* ordered Cd₀.₂₅Zn₀.₇₅Se in P3m1: hybrid DFT (HSE06) computed bandgap energy 2.0 eV [measured: Cd0.25Zn0.75Se (alloy, F-43m): band gap = 2.46 eV (film, 15 K, photoluminescence)]
* GeSi₂O₆ in C222, -0.5% biaxial strain parallel to (001): DFT-PBE computed bandgap energy 4.6 eV
* NaOH in R3m, +2.25% shear strain between [0001] and [11-20]: DFT-PBE computed bandgap energy 3.5 eV
* CaCd₂P₂ in P-3m1, same cell size and shape as CaCd₂As₂: HSE06@PBE computed bandgap energy 1.1 eV [measured: unstrained CaCd2P2 (P-3m1): band gap = 1.58 eV (powder, photoluminescence)]
* Cr₄GaInC₂ in P-6m2, same cell size and shape as Cr₄GaAlC₂: DFT (r2SCAN) computed bandgap energy 0.0 eV
* In₂Al₃P₂As₃ in R3m, -1.5% biaxial strain parallel to (11-20): hybrid DFT (HSE06) computed bandgap energy 1.5 eV
* ordered AlAs₀.₅Sb₀.₅ in R3m, (0001) plane strained biaxially by +1.5%, remaining dimensions unchanged: HSE06@PBE computed bandgap energy 0.8 eV
* NbSSe in P6₃mc, same cell size and shape as MoSSe: DFT (LDA) computed bandgap energy 0.0 eV